First-principles data

GGA-PBEsol gives BPO$_{4}$ (P1) a maximum distance from O to its first-shell neighbors of 1.648 Å.
r²SCAN predicts that MgInAlO4 (R3m) (+1% uniaxial strain along [1-100]) has an atomic volume of 11.2 Å3/atom.
r²SCAN predicts that YAl$_{2}$Cu$_{3}$O$_{6}$ (C2/m) (remark: doubtful: it includes the strain energy of another functional's geometry) has a formation energy per atom of -2.35 eV/atom.
r²SCAN gives Ga$_{3}$Ge (P6$_{3}$/mmc) an atomic volume of 18.1 Å3/atom.
revPBE predicts that YLaAl$_{2}$O$_{6}$ (P$\bar{3}$m1) has a hole conductivity effective mass (directional harmonic mean) of 1.834 mₑ.
PBE+D3(BJ) predicts that InS (P6$_{3}$/mmc) has an atomic volume of 26.4 Å3/atom. When InS (Pnnm) is measured, the volume is 23.29 Å³/atom (diffraction).
GGA-PBE predicts that KAgSnF$_{6}$ (F$\bar{4}$3m) has an atomic volume of 19.5 Å3/atom.
GGA-PBE predicts that Au$_{2}$AsPO$_{8}$ (C2) has a hole conductivity effective mass (directional harmonic mean) of 2.492 mₑ.
GGA-PBE predicts that BaAlSiH (P3m1) has a computed direct band gap of 1.211 eV.
GGA-PBEsol gives Sr$_{2}$MnTeO$_{6}$ (I4/m) a max. atomic spin moment m$_{s}$ of 4.280 μ_B.
PET-OMat-S (machine-learned potential) predicts that Bi$_{2}$RuFeO$_{6}$ (R3) (remark: not the ground state) has a lowest ω$_{opt}$(Γ) (< 0 if imaginary) of 84.33 1/cm.
GGA-PBEsol predicts that Fe$_{3}$Ni$_{4}$ (C2/m) ((100) biaxial strain, ε = -3%) has an average DOS within approximately ±0.2 eV of the Fermi level of 0.981 states/eV per atom, a spin polarization around the Fermi energy of -63.05 % and a max. atomic spin moment m$_{s}$ of 2.592 μ_B.
r²SCAN gives HfZrS$_{4}$ (Cmmm) an atomic volume of 22.9 Å3/atom.
GGA-PBEsol predicts that TaWMo$_{3}$P$_{5}$ (P3m1) has an average DOS within approximately ±0.2 eV of the Fermi level of 0.394 states/eV per atom.
revTPSS gives GaAl4P5 (Imm2) (at 0.5 GPa) (remark: doubtful) an electron effective mass of 0.32 mₑ.
r2SCAN+rVV10 gives TaMoSe$_{4}$ (P$\bar{6}$m2) (remark: doubtful: it includes the strain energy of another functional's geometry) a formation energy per atom of -0.82 eV/atom.
Tersoff (force field) gives Si$_{5}$C$_{3}$ (Cm) an atomic volume of 12.5 Å3/atom.
PET-OMat-S (machine-learned potential) predicts that InWO3 (Pm-3m) (+0.75% uniaxial strain along [001]) has a strain-induced change in total energy of 0.568 meV atom⁻¹ and a tension-positive uniaxial stress of 1.768 GPa.
GGA-PBEsol predicts that La$_{2}$ScAlO$_{6}$ (P4/mmm) (same cell size and shape as La$_{2}$LuAlO$_{6}$) has an electron effective mass of 0.61 mₑ.
GGA-PBEsol gives alpha-Zr (P63/mmc) a lowest ω$_{opt}$(Γ) (< 0 if imaginary) of 62.81 1/cm.
SevenNet-0 (machine-learned potential) predicts that SrMgDySbO$_{6}$ (F$\bar{4}$3m) has an atomic volume of 14.4 Å3/atom.
r2SCAN+rVV10 gives CdSnS$_{2}$ (R3m) (uniaxial [1$\bar{1}$00] strain of -0.75%) an electron effective mass of 0.37 mₑ.
PET-MAD-S 1.6 (machine-learned potential) gives Ge2SSe (R-3m) a formation energy per atom of -0.15 eV/atom.
r2SCAN+rVV10 gives NbWS$_{3}$Se (P3m1) an average DOS within approximately ±0.2 eV of the Fermi level of 0.437 states/eV per atom.
GW (G0W0@PBE) gives anatase-type SnO2 (I41/amd) (-2% uniaxial strain along [110]) a computed band gap E$_{g}$ of 3.16 eV. Experiment gives unstrained SnO2 (rutile, P42/mnm) a band gap of 3.7 eV.
r2SCAN0 gives Ga$_{5}$InP$_{6}$ (P3m1) (same cell size and shape as Ga$_{5}$InAs$_{6}$) a computed band gap E$_{g}$ of 2.24 eV.
GFN1-xTB (tight binding) gives Ga5AlP4As2 (P3m1) (-1.6% uniaxial strain along [11-20]) an atomic volume of 23.7 Å3/atom.
SCAN gives willemite-II Si$_{3}$N$_{4}$ (I$\bar{4}$3d) an atomic volume of 9.5 Å3/atom. Experimentally, Si3N4 (P63/m) has a volume of 10.40 Å³/atom (295 K, diffraction).
GGA-PBE predicts that Li2TaVO6 (R-3) (on the lattice of Li2TaAsO6) has a bulk modulus of 166 GPa.
GGA-PBE gives Zn4TeSe3 (P-43m) a hole conductivity effective mass (directional harmonic mean) of 0.196 mₑ, a Voigt–Reuss–Hill shear modulus of 25.81 GPa, a Young's modulus (Voigt–Reuss–Hill average) of 66.62 GPa, an elastic stiffness coefficient c$_{11}$ of 75.46 GPa and an elastic stiffness coefficient c$_{12}$ of 41.78 GPa.
r²SCAN predicts that ScIn$_{2}$AlO$_{6}$ (R3) has an electron effective mass of 0.34 mₑ.
HSE gives BaSe$_{3}$ (P$\bar{4}$2$_{1}$m) a computed direct band gap of 1.866 eV. Experimentally, it has a smallest direct gap of 1.7 eV (powder, optical absorption edge).